* Pt4Pd3In in I4/mmm: r2SCAN (remark: without LO-TO splitting) ω_max(Γ) 199 cm^-1
* rhombohedral CsInC2S6 in No. 148: PET-OMat-S (machine-learned potential) bulk modulus B 19 GPa
* hexagonal ScAlCO in No. 186, -1.6% [1-100] uniaxial strain: PBEsol average volume per atom 11.4 Å3/atom [experiment: unstrained ScAlCO (R-3m): volume = 11.55 Å³/atom (293 K, diffraction)]
* orthorhombic ZrTiSi2O8 in No. 71: r2SCAN average volume per atom 9.7 Å3/atom
* NaNCO in R3m, at 7.5 GPa: r2SCAN average volume per atom 11.6 Å3/atom [experiment: NaNCO (R3m) at ambient pressure: volume = 13.93 Å³/atom (diffraction)]
* tetragonal Ba2SrMgO in No. 123: r2SCAN (remark: doubtful: the cell and its end members may not have kept one structure) Ba3MgO–Sr3MgO mixing energy (Pm-3m endmembers as reference) 4.544 meV atom⁻¹
* monoclinic Ga2AlTe3 in No. 12, +2.4% axial strain along [010] at fixed cross-section: HSE06+D3(BJ) calculated band-gap energy 1.74 eV
* orthorhombic InBP2 in No. 26: MS1 average volume per atom 17.8 Å3/atom
* trigonal ordered TaSi0.5Ge1.5 in No. 156: HSE06 (remark: without LO-TO splitting) ω_max(Γ) 407 cm^-1
* orthorhombic tin disulfide in No. 33: r2SCAN+D3(BJ)-ATM calculated band-gap energy 2.20 eV [experiment: SnS2 (berndtite, P-3m1): band gap = 2.1 eV]
* orthorhombic ordered Hf0.5Ti0.5Si in No. 31: PBEsol enthalpy of formation -0.87 eV/atom
* lime (calcium oxide), -0.8% [110] uniaxial strain: r2SCAN frequency of the lowest Γ-point optical mode (negative values denote imaginary frequencies) 278.9 cm^-1, orientationally averaged electronic relative permittivity ε_r,∞ 3.525, static refractive index n(0) averaged over directions 1.877 [experiment: unstrained CaO (cubic, Fm-3m): refractive index = 1.838 (at 589 nm, 298 K); unstrained CaO (rock salt, Fm-3m): electronic permittivity = 3.4]